glaucochroite (MnCaSiO₄) by r2SCAN+U => site magnetic moment (max.) 4.26 μB, μ0M 0.00 T, energy by which FM order is favored over the best competing order -4 meV per magnetic atom
Sc₃S₂ (R3̄m) by r2SCAN+rVV10 => site magnetic moment (max.) 0.23 μB, μ0M 0.12 T, magnitude of the spin polarisation of the Fermi-level density of states 37 %, energy by which FM order is favored over the best competing order 5 meV per magnetic atom
B2 NiMn by r2SCAN => site magnetic moment (max.) 3.79 μB, μ0M 2.25 T, magnitude of the spin polarisation of the Fermi-level density of states 38 %, energy by which FM order is favored over the best competing order 141 meV per magnetic atom
α-V₄As₃ (Cmcm) by r2SCAN => site magnetic moment (max.) 1.49 μB, μ0M 0.00 T, magnitude of the spin polarisation of the Fermi-level density of states 0.00 %
Al₃Sc₅ (C2/m) by r2SCAN (remark: the magnetic order is undecided) => site magnetic moment (max.) 0.05 μB, μ0M 0.02 T, magnitude of the spin polarisation of the Fermi-level density of states 4 %, energy by which FM order is favored over the best competing order 0.0 meV per magnetic atom
V₄Ni₂O₉ (P1) by r2SCAN+U => site magnetic moment (max.) 1.66 μB, μ0M 0.16 T, energy by which FM order is favored over the best competing order -20 meV per magnetic atom
CuV5O12 (C2/m) by r2SCAN+U => site magnetic moment (max.) 0.79 μB, μ0M 0.24 T, energy by which FM order is favored over the best competing order 2 meV per magnetic atom
Sc5ZrCo4 (P4/mmm) by r2SCAN => site magnetic moment (max.) 1.23 μB, μ0M 0.00 T, magnitude of the spin polarisation of the Fermi-level density of states 0.00 %, energy by which FM order is favored over the best competing order -5 meV per magnetic atom
In₄Co (P4/mmm) by r2SCAN+rVV10 => site magnetic moment (max.) 0.84 μB, μ0M 0.00 T, magnitude of the spin polarisation of the Fermi-level density of states 0.00 %, energy by which FM order is favored over the best competing order -19 meV per magnetic atom
KMoO(PO4)Cl (P4/nmm) by r2SCAN+U => site magnetic moment (max.) 0.42 μB, μ0M 0.00 T, energy by which FM order is favored over the best competing order -2 meV per magnetic atom [experiment: KMoO(PO4)Cl (C2/m): ordered moment 0.54 μB (for Mo, 1.5 K, neutron powder diffraction)]
Sn₆Mn₆Sm (P6/mmm) by r2SCAN (remark: 4f moments left out; the magnetic order is undecided) => site magnetic moment (max.) 3.79 μB, μ0M 0.95 T, magnitude of the spin polarisation of the Fermi-level density of states 25 %, energy by which FM order is favored over the best competing order 2 meV per magnetic atom [experiment: Sn6Mn6Sm (Immm): saturation moment per atom 1 μB (2 K, magnetization isotherms)]
Mn₃Li₂O₇ (P1̄) by r2SCAN => site magnetic moment (max.) 2.43 μB, μ0M 0.00 T, energy by which FM order is favored over the best competing order -7 meV per magnetic atom